Simulation summary

[r2SCAN+D3(BJ)] C2Cl4S2 in P21/c, at 6 GPa (remark: without LO-TO splitting): highest Γ-point phonon frequency = 857 cm⁻¹
[MS-B86bl] Ir6Cd3AlGa2 in Cmmm (remark: doubtful: it includes the strain energy of another functional's geometry): ΔH_mix relative to Ir2CdAl (P4/mmm) and Ir2CdGa (P4/mmm) = 0.560 meV per atom
[PBEsol+DMFT] Hf4V2CN in P-3m1: largest persistent d-electron local moment in the paramagnet = 1.562 μB, maximum equal-time d-shell moment = 2.463 μB, quasiparticle mass enhancement = 2.199
[PBEsol] Mo3V in Cmcm: atomic volume = 14.7 Å^3/atom
[SevenNet-0 (machine-learned potential)] CsCu2BiCl6 in R-3: atomic volume = 34.0 Å^3/atom
[GFN1-xTB (tight binding)] Mo4S7Se in Cm (remark: doubtful: it relaxed to a cell whose proportions differ from the given one's by over 8%): atomic volume = 18.2 Å^3/atom
[HSE06] PdTl2Br6 in Fm-3m (remark: doubtful): hole effective mass (harmonic mean over directions) = 1.218 mₑ
[PET-MAD-S 1.6 (machine-learned potential)] Li2ThPbSe4 in P2/m: compression modulus = 39 GPa
[PBEsol] ZrPt5Sb in P4/mmm (remark: without LO-TO splitting): highest Γ-point phonon frequency = 216 cm⁻¹
[HSE06] Y4Ga3Si in Cm: longitudinal wave velocity of the polycrystalline aggregate = 5.378 km s⁻¹, aggregate shear-wave velocity V_S = 3.289 km s⁻¹, Θ_D (elastic) = 377.8 K
[rev-vdW-DF2] Sr3CdIn2 in P4/mmm (remark: doubtful: it includes the strain energy of another functional's geometry): formation energy = -0.43 eV/atom
[MACE-MPA-0+D3(BJ) (machine-learned potential)] defect zinc-blende Si3P4, ε_biax = +0.75% in the (110) plane: strain energy per atom = 1.062 meV per atom, mean in-plane normal stress in the tension-positive convention = 1.233 GPa
[PET-MAD-S 1.6 (machine-learned potential)] TaVWSi6 in Fmm2: shear modulus (VRH average) = 149.1 GPa, modulus of elasticity (Hill average) = 348.9 GPa, Hill-averaged Poisson ratio = 0.170, longitudinal wave velocity of the polycrystalline aggregate = 6.824 km s⁻¹, aggregate shear-wave velocity V_S = 4.302 km s⁻¹, Θ_D (elastic) = 593.7 K
[vdW-DF-cx] Au6LiAg in Cmmm: mean density of states in a window of roughly ±0.2 eV centred on E_F = 0.275 states/eV per atom
[LDA] TiPdNiSn in F-43m: formation energy = -0.53 eV/atom
[PET-OMat-S (machine-learned potential)] Hf2Zr2CN3 in Pmm2: compression modulus = 239 GPa
[SevenNet-l3i5 (machine-learned potential)] CdSe in R3m: atomic volume = 30.0 Å^3/atom; vs measured: CdSe (P63mc): volume = 28.05 Å³/atom (diffraction)
[rev-vdW-DF2] MoRuNi2 in I4/mmm: formation energy = -0.01 eV/atom
[HSE06+D3(BJ)] HfSn2S3Se3 in P3m1: calculated bandgap = 1.33 eV
[r²SCAN] YTi2Rh3 in P4/mmm: crystal density = 8.283 g/cm3, avg. NN distance r_NN = 2.687 Å, unit cell dimension a = 3.090 Å, unit-cell parameter c = 10.36 Å, average of the 8 shortest interatomic distances from the Ti site = 2.649 Å
[PBEsol] Na2GaAlO4 in I-4: compression modulus = 76 GPa
[r²SCAN] Ta4Ga2CN in P-3m1, same cell size and shape as Ta4Al2CN: mean density of states in a window of roughly ±0.2 eV centred on E_F = 0.291 states/eV per atom
[SevenNet-l3i5 (machine-learned potential)] Li4H2O2BrCl in Pm: atomic volume = 12.9 Å^3/atom
[r²SCAN] T′-La2CuO4 in I4/mmm, ε_biax = +2% in the (001) plane: electron-phonon resistivity at 300 K = 55.2 uOhm cm